First-principles data

1. CrPCl [#187], at 4 GPa: DFT-LDA magnetic moment 0.71 μB/atom
2. BiAgCs2Sb2 [#115]: RPBE volume 43.3 Å³/atom
3. Ta3Ge4Si2 [#21]: GGA-PBEsol volume 15.3 Å³/atom
4. Al2ScInN4 [#156], at 6 GPa: r²SCAN volume 12.2 Å³/atom
5. Li3Bi [P63/mmc], +2.4% uniaxial strain along [11-20], other dimensions held: HSE06@PBE computed band gap 0.84 eV [experimental value: unstrained Li3Bi (Fm-3m): band gap = 0.7 eV (thermal gap)]
6. Ba3SnTi2O9 [P4/mmm], at 16 GPa: AM05 (remark: doubtful) hole mass (harmonic mean over directions) 1.087 m_e
7. GeSiCSn [#6], -1.5% equibiaxial strain in (010), other strain components zero: GGA-PBEsol density of states within about 0.2 eV of the Fermi level 0.316 states/eV per atom, energy relative to the unstrained cell 4.384 meV/atom, mean in-plane stress, positive in tension -2.518 GPa
8. cubic perovskite ScLaO3: GGA-PBEsol volume 13.0 Å³/atom [experimental value: ScLaO3 (Pnma): volume = 13.31 Å³/atom (diffraction)]
9. Sn2Au2CuMn3 [#38], +2% uniaxial deformation along [100]: GGA-PBEsol computed band gap 0.00 eV
10. orthorhombic SiS2, at 2 GPa: PBE+D3(BJ) (remark: without LO-TO splitting) highest zone-center phonon 621 cm-1 [experimental value: SiS2 (bulk chain structure of edge-sharing tetrahedra, Ibam) at ambient pressure: highest zone-centre phonon = 630 cm⁻¹ (Raman)]
11. KLiTa2O6 [R3], at 6 GPa: GGA-PBE (remark: doubtful) longest distance from O to its first shell of neighbours 2.174 Å
12. normal spinel SnMg2O4, at 5 GPa: GGA-PBEsol lattice constant a 8.493 Å, density 5.017 g/cm³, mean distance to the nearest neighbour 1.988 Å, shortest distance from O to its first shell of neighbours 1.962 Å, longest distance from O to its first shell of neighbours 2.055 Å, change in volume -3.032 % [experimental value: SnMg2O4 (spinel, Fd-3m) at ambient pressure: a = 8.597 Å, density = 4.864 g/cm³ (X-ray density)]
13. Zn2MgO3 [#44]: HSE06@PBE computed band gap 3.26 eV [experimental value: Zn2MgO3 (alloy, P63mc): band gap = 3.99 eV (film, optical transmission)]
14. delta-HfN: GGA-PBE volume 11.6 Å³/atom [experimental value: volume = 11.53 Å³/atom (diffraction)]
15. NiPdGeSi [#31]: revPBE volume 14.7 Å³/atom
16. Nb2O5 [#10]: PET-OMat-S (machine-learned potential) volume 14.4 Å³/atom [experimental value: Nb2O5 (C2/c): volume = 11.91 Å³/atom (diffraction)]
17. cubic perovskite KZnF3 [Pm-3m], -2.4% uniaxial strain along [001], other dimensions held: r²SCAN static dielectric constant 8.0 [experimental value: unstrained KZnF3 (Pm-3m): static permittivity = 8.6 (single crystal, infrared reflectivity at room temperature)]
18. ordered Ga1.5Al0.5O3 [#8], +1% uniaxial deformation along [001]: SevenNet-0+D3(BJ) (machine-learned potential) energy relative to the unstrained cell 0.663 meV/atom, uniaxial stress, positive in tension 2.048 GPa
19. Si6GeC5 [#157], (0001) plane strained biaxially by -1%: GGA-PBE strain normal to the (0001) plane 0.215 %
20. NbTaAg2O6 [#148]: GGA-PBEsol computed band gap 1.43 eV
21. Hf3N2O3 [#63], -2.25% uniaxial deformation along [100]: vdW-DF-cx hole mass (harmonic mean over directions) 0.840 m_e
22. Zn13Fe [#12], +2% equibiaxial strain in (001), other strain components zero: MACE-MPA-0 (machine-learned potential) energy relative to the unstrained cell 6.142 meV/atom, mean in-plane stress, positive in tension 3.188 GPa
23. NbSSe [P-6m2]: DFT-LDA density of states within about 0.2 eV of the Fermi level 0.893 states/eV per atom
24. Zr3Si3N8 [#44]: GGA-PBE volume 11.9 Å³/atom
25. SnGe2Si3N8 [#6]: GGA-PBEsol shear modulus (Hill average) 76.91 GPa, Young's modulus (Hill average) 197.9 GPa, Poisson's ratio (Hill average) 0.286, Vickers hardness (empirical estimate) 11.61 GPa, longitudinal speed of sound in a polycrystal 7.504 km/s
26. Cu3Co7 [#38]: GGA-PBEsol density of states within about 0.2 eV of the Fermi level 0.798 states/eV per atom, spin polarisation near the Fermi level -56.43 %, largest spin moment on one atom 1.644 μB
27. Ca4ZnO5 [R-3m]: rigid-ion Morse (force field) volume 12.7 Å³/atom
28. hexagonal close-packed Rh, at 4.5 GPa: r²SCAN density of states within about 0.2 eV of the Fermi level 1.592 states/eV per atom, mean Fermi velocity 3.981 10⁵ m/s
29. alpha-Ta2C [#164], (0001) plane strained biaxially by -2%: PET-OMat-S (machine-learned potential) energy relative to the unstrained cell 17.04 meV/atom, mean in-plane stress, positive in tension -10.22 GPa
30. NbSiC2 [#156]: MACE-MPA-0 (machine-learned potential) formation energy -0.06 eV/atom
31. NiCo2FeB2 [#8], (010) plane strained biaxially by -2%: GGA-PBEsol longest distance from B to its first shell of neighbours 2.160 Å, strain normal to the (010) plane 2.222 %
32. K2SbNbO6 [Pmm2]: r²SCAN (remark: doubtful) hole mass (harmonic mean over directions) 1.260 m_e